Simulation summary

When the point defect Ga_{Si} in ordered Ge0.75Si0.25 (space group P-6m2, No. 187) (substituted fraction x = 1/8) is calculated with DFT-r2SCAN, the ΔE_sub is 0.1 eV. When orthorhombic PtSi is calculated with DFT-PBEsol (remark: doubtful: it includes the strain energy of another functional's geometry), the E_f is -0.7 eV atom⁻¹. Measurements on it find a formation enthalpy of -120 kJ/mol (298.15 K). When ordered TiTa0.5Nb0.5VN3 (space group C2, No. 5) is calculated with DFT-PBEsol, the electronic density of states near the Fermi level (within about 0.4 eV) is 0.557 states/eV per atom and the mixing enthalpy with respect to Imm2 TiNbVN3 and Imm2 TiTaVN3 is -1.750 meV/atom. When the neutral point defect O_{i} in Cu3Au-type Ir3V (supercell size: 32 atoms, chemical potential limit: V-rich) is calculated with DFT-PBEsol, the formation enthalpy is 1.7 eV.